First-principles data

AM05 gives antiperovskite InLa3N a lowest zone-centre optic mode frequency (negative when imaginary) of 82.13 1/cm. Experiment gives PtNa2C6N6 (phase not stated) a refractive index of 1.549 (single crystal, least principal value). DFT-PBEsol predicts that PtNa2C6N6 (space group P-31m) has a lowest zone-centre optic mode frequency (negative when imaginary) of 75.07 1/cm, a mean high-frequency relative permittivity of 2.502, a mean long-wavelength refractive index of 1.582 and a ne − no of 0.025. EAM (force field) predicts that Cu6Pt (space group Fmmm) has a lowest zone-centre optic mode frequency (negative when imaginary) of -77.19 1/cm. In experiments on SiO2 (P42/mnm), the refractive index is 1.799 (stishovite, at 589 nm, single value) and the size of the birefringence is 0.027 (stishovite, at 589 nm). In experiments on SiO2 (amorphous), the electronic permittivity is 2.13. DFT-PBEsol gives stishovite (SiO2) (space group P4_2/mnm) a lowest zone-centre optic mode frequency (negative when imaginary) of 216.7 1/cm, a mean high-frequency relative permittivity of 3.466, a mean long-wavelength refractive index of 1.862 and a ne − no of 0.048. MACE-MPA-0 (machine-learned potential) gives Au5Ge (space group R32) a lowest zone-centre optic mode frequency (negative when imaginary) of 13.05 1/cm. DFT-r2SCAN predicts that MgCaLi2I6 (space group R3) has a lowest zone-centre optic mode frequency (negative when imaginary) of 45.01 1/cm. DFT-PBEsol predicts that ZnMgO2 (space group I-42d) has a lowest zone-centre optic mode frequency (negative when imaginary) of 148.4 1/cm, a mean high-frequency relative permittivity of 3.764 and a mean long-wavelength refractive index of 1.940. SevenNet-0 (machine-learned potential) predicts that HfWNb2O8 (space group Cmmm) (remark: doubtful: it relaxed to a cell whose proportions differ from the given one's by over 8%) has a lowest zone-centre optic mode frequency (negative when imaginary) of -30.95 1/cm. HSE06+D3(BJ) predicts that C16H6F4N2O2 (space group P2_1/c) (P = 6 GPa) (remark: doubtful: the cell isn't fully relaxed) has a lowest zone-centre optic mode frequency (negative when imaginary) of 60.03 1/cm. As measured, SiC (P63mc) has an electronic permittivity of 6.52 (6H), a refractive index of 2.67 (α, 6H) and a size of the birefringence of 0.043 (6-layer polytype, at 589 nm, Thibault's sodium-light value). DFT-r2SCAN gives 6H-SiC (initial space group P63mc) a lowest zone-centre optic mode frequency (negative when imaginary) of 147.0 1/cm, a mean high-frequency relative permittivity of 6.607, a mean long-wavelength refractive index of 2.571 and a ne − no of 0.039. PET-MAD-S 1.6 (machine-learned potential) predicts that ScZr4In (space group Cmmm) has a lowest zone-centre optic mode frequency (negative when imaginary) of 98.73 1/cm. MACE-MPA-0 (machine-learned potential) predicts that Sr2CoZnO2Te2 (space group P3m1) has a lowest zone-centre optic mode frequency (negative when imaginary) of 41.01 1/cm.